K2PdBr6 (I4/m)
functional: HSE
calculated least direct gap: 1.64 eV

RuLi2Si3 (#160)
functional: r²SCAN
energy of formation: -0.33 eV per atom

Pt2PbSe3 (#92)
functional: r²SCAN
net moment: 0.00 μB per atom

SnRuTh (#129)
functional: r²SCAN
energy of formation: -0.59 eV per atom

potassium hexafluorostannate (K2SnF6) (#164)
functional: r²SCAN
energy of formation: -2.99 eV per atom

Cu2RbBr3 (#63)
functional: r2SCAN, of the electrons alone
birefringence: 0.065
refractive index: 1.894

LiBeP (R-3m)
functional: G0W0@r2SCAN
calculated least direct gap by G0W0 with spin-orbit coupling: 3.40 eV
calculated excess of the least direct gap over the band gap by G0W0 with spin-orbit coupling: 1.27 eV

Cd3Se (P4/mmm)
functional: r²SCAN
net moment: 0.00 μB per atom

Al2SnS4 (I422)
functional: r²SCAN
energy of formation: -0.99 eV per atom

Hf5Ge3C (#193)
functional: GGA-PBEsol
mean linear thermal expansion at 300 K in the full quasi-harmonic approximation by PBEsol: 8.1 10⁻⁶/K
share of the other modes' expansion at 300 K that stiffening modes cancel, by PBEsol: 0.0 %
mismatch with 8 × 10⁻⁶/K of the mean linear thermal expansion from 300 to 1000 K by PBEsol: 0.2 10⁻⁶/K

Ni2CeKP2 (#164)
functional: r²SCAN
calculated band gap: 0.00 eV

BeLiI3 (#12)
functional: r2SCAN+rVV10
volume: 32.4 Å³ per atom

thorium dioxide (ThO2) (#164)
functional: HSE
volume: 23.3 Å³ per atom
measured: ThO2 (Fm-3m): volume = 14.63 Å³/atom (diffraction)

NaSrCu2P2 (P-3m1)
functional: r²SCAN
phonon-limited resistivity at 300 K along the best direction in r2SCAN: 9.31 μΩ cm
ratio of the highest to the lowest resistivity by direction in r2SCAN: 266.16
phonon-limited resistivity at 77 K by Ziman's formula in r2SCAN: 1.60 μΩ cm
rise of the phonon-limited resistivity with temperature at 300 K in r2SCAN: 0.39 % per K
Drude lifetime of the electrons at 300 K in r2SCAN: 23.3 fs
plasma energy in r2SCAN: 3.88 eV

Bi4AlB11S24 (P1)
functional: a learned potential, harmonic, on a structure that the potential relaxed and DFT didn't
lowest optical phonon at Γ (negative if imaginary) by a learned potential: 22 cm⁻¹
highest phonon at Γ without the LO shift by a learned potential: 1000 cm⁻¹
lowest phonon among the waves that double the cell (negative if imaginary) by a learned potential: 11 cm⁻¹
most imaginary phonon (negative, or 0 if there is none) by a learned potential: 0 cm⁻¹
top of the phonon spectrum by a learned potential: 1010 cm⁻¹
mean phonon frequency by a learned potential: 352 cm⁻¹

CuK2CsSi4 (#40)
functional: GGA-PBEsol
volume: 29.4 Å³ per atom

CrNi2LiO4 (#10)
functional: r2SCAN+U
mean electron mass: 1.12 electron masses

Al8CuPt3 (#139)
functional: r²SCAN
energy of formation: -0.78 eV per atom

WMoSeS3 (P3m1)
functional: HSE
calculated least direct gap: 2.02 eV

Ca7Hg5O6Br12 (P21/m)
functional: r2SCAN+rVV10
energy of formation: -1.83 eV per atom

RaBaPt (R3m)
functional: GGA-PBEsol
logarithmic mean energy of the phonons that couple: 5.9 meV
product of λ and the phonons' mean square energy: 7 meV²

TiKS2 (#194)
functional: r²SCAN
volume: 20.9 Å³ per atom

CsGeBr2Cl (#63)
functional: HSE
calculated least direct gap: 3.31 eV

VTlO2F2 (#4)
functional: r²SCAN
net moment: 0.00 μB per atom

alpha-PbO2-type tin dioxide
functional: r²SCAN
net moment: 0.00 μB per atom

Al3NiLi2 (#123)
functional: GGA-PBE
volume: 13.9 Å³ per atom

InScCs2Br6 (#225)
functional: HSE
calculated least direct gap: 3.02 eV

BeCu2Li3 (#123)
functional: r²SCAN
volume: 13.5 Å³ per atom

Ga4GeSiS4 (#160)
functional: r2SCAN+rVV10
calculated band gap: 0.91 eV

CuSc3C4 (#71)
functional: r²SCAN
density: 4.46 g/cm³
cohesive energy: 6.24 eV/atom
states at Fermi level: 0.315 per eV per atom

MgCaN (#166)
functional: r2SCAN+rVV10
density: 2.53 g/cm³
cohesive energy: 3.71 eV/atom

VBe2N3 (#9)
functional: r²SCAN
net moment: 0.00 μB per atom